Computed values

Within PET-OMat-S (machine-learned potential), MnPtNi6 (space group P4/mmm) is found to have a G_H of 82.49 GPa, a VRH Young's modulus of 215.2 GPa, an elastic tensor component C11 of 328.3 GPa, an elastic tensor component C12 of 85.83 GPa, an elastic tensor component C13 of 146.7 GPa and an elastic tensor component C33 of 238.3 GPa. wurtzite GaN (space group P63mc) (-2% biaxial strain in the (0001) plane) was studied in r2SCAN, where its energy difference ΔE with respect to the unstrained lattice equals 13.36 meV atom⁻¹ and its average in-plane normal stress (+ tensile, − compressive) equals -9.705 GPa. Hf3Si3N8 (space group R3) was studied in LDA (remark: doubtful: it includes the strain energy of another functional's geometry), where its formation energy from the elements equals -1.44 eV/atom. Within r2SCAN, ordered PdSi0.25Ge0.75 (space group I4mm) (-2.4% axial strain in the [100] direction) is found to have a DOS near E_F (about ±0.2 eV) of 0.235 states/eV per atom, an energy difference ΔE with respect to the unstrained lattice of 5.896 meV atom⁻¹ and a tension-positive uniaxial stress of -5.105 GPa. WReSe4 (space group P-6m2) was studied in r2SCAN (remark: doubtful: it includes the strain energy of another functional's geometry), where its formation energy from the elements equals -0.34 eV/atom. Within PBE, Cs4ZnCl6 (space group Im-3m) is found to have an elastic tensor component C44 of 7.61 GPa. CsTlCl3 (space group Fm-3m) (+1% uniaxial strain along [110]) was studied in PBEsol (remark: doubtful), where its hole conductivity effective mass (directional harmonic mean) equals 0.572 mₑ. V6AuSi (space group Pm-3) was studied in r2SCAN, where its DOS near E_F (about ±0.2 eV) equals 0.907 states/eV per atom, its spin polarization near the Fermi level equals -3.88 % and its largest single-site spin moment (m_max) equals 0.440 μ_B. OsRu3B8 (space group Amm2) was studied in SevenNet-l3i5 (machine-learned potential), where its bulk elastic modulus equals 258 GPa. Experimentally, Se (P3221) has a volume of 27.26 Å³/atom (diffraction). Within PET-MAD-S 1.6+D3(BJ) (machine-learned potential), trigonal selenium (space group P3_221) (remark: doubtful: it relaxed to a cell whose proportions differ from the given one's by over 8%) is found to have a mean atomic volume of 27.6 Å³ per atom. NaCaLaBr6 (space group P312) was studied in AM05, where its lowest optical phonon frequency at Γ (imaginary shown as negative) equals 20.78 cm⁻¹. gallium phosphate (space group I-4) was studied in PBE (remark: without LO-TO splitting), where its top zone-centre optical mode equals 1007 cm⁻¹. Within EAM (force field), Fe5Co2Pd3 (space group P4/mmm) (remark: without LO-TO splitting) is found to have a top zone-centre optical mode of 284 cm⁻¹. Within optB86b-vdW, Sb4S3Te3 (space group C2/m) is found to have a mean atomic volume of 29.1 Å³ per atom. Within MACE-MPA-0 (machine-learned potential), Rh5PtB6 (space group R32) (biaxial ε_∥ = +1%, (0001) plane) is found to have an energy difference ΔE with respect to the unstrained lattice of 2.059 meV atom⁻¹ and an average in-plane normal stress (+ tensile, − compressive) of 3.166 GPa. MnCoSn (space group P6_3/mmc) was studied in PBE (remark: doubtful: it includes the strain energy of another functional's geometry), where its formation energy from the elements equals 0.03 eV/atom. Experiment gives BiNbO4 (P-1) a volume of 13.55 Å³/atom (diffraction). bismuth niobate (space group Cmmm) was studied in PET-OMAD-S (machine-learned potential), where its mean atomic volume equals 14.1 Å³ per atom. Measurements on TiO2 (rutile, P42/mnm) find a static permittivity of 100 (static). baddeleyite-type titanium dioxide was studied in PBEsol, where its static ε_r equals 27.5. Within r2SCAN, AuInSn (space group F-43m) is found to have a formation energy from the elements of -0.20 eV/atom. Within SevenNet-l3i5 (machine-learned potential), RuPtNi2Si4 (space group Pm) (remark: without LO-TO splitting) is found to have a top zone-centre optical mode of 421 cm⁻¹. Within PBEsol, ordered In0.5Al1.5O3 (space group R3) (biaxial ε_∥ = +3%, (11-20) plane) is found to have an energy difference ΔE with respect to the unstrained lattice of 19.16 meV atom⁻¹ and an average in-plane normal stress (+ tensile, − compressive) of 10.59 GPa. Within rigid-ion Morse (force field), ZnGeSi2O7 (space group C2) is found to have a G_H of 80.68 GPa and a VRH Young's modulus of 210.5 GPa. Within LDA, GeZr2O6 (space group Immm) is found to have a mean atomic volume of 10.1 Å³ per atom. InGa3As2Sb2 (space group Amm2) (biaxial ε_∥ = +3%, (010) plane) was studied in PBE, where its energy difference ΔE with respect to the unstrained lattice equals 14.68 meV atom⁻¹ and its average in-plane normal stress (+ tensile, − compressive) equals 2.710 GPa.